Crystal; Symmetry; Case; measured; Functional; Remark; Result
Cs2O (caesium oxide); #166; -; smallest direct gap 2.2 eV (powder, 4.2 K, optical absorption); HSE06; -; calculated lowest direct bandgap 1.893 eV
B2Te5(100) slab; #87; 3.8 Å thick layer; -; r2SCAN; doubtful: the cell's symmetry or starting geometry may have kept it from a lower structure; electron work function 5.4 eV
hafnium tantalum zirconium silicide (HfTa2ZrSi4); #25; Nb_Ta (site 1 of 2), 25% niobium, +2% biaxial epitaxial strain on (001), i.e. {10-10} referred to the hexagonal parent cell; -; PBEsol; -; electronic DOS in a window of about ±0.4 eV centered on the Fermi energy 0.487 states/eV per atom
ordered Ge0.5Si0.5O2; #31; N_O (next to 1 Ge and 2 Si), 12.5% N-doped; -; HSE06@PBE; doubtful; calculated largest energy gap near the Fermi level 2.660 eV